{"formula": "Al7GaP8", "sg": "R3m", "case": "(11-20)-plane biaxial strain: -1%", "xc": "GGA-PBEsol", "atomic volume [Å³/atom]": 20.2}
{"formula": "spinel In2CdS4", "xc": "PET-MAD-S 1.6 (machine-learned potential)", "atomic volume [Å³/atom]": 23.2, "experiment": "volume = 22.48 Å³/atom (diffraction)"}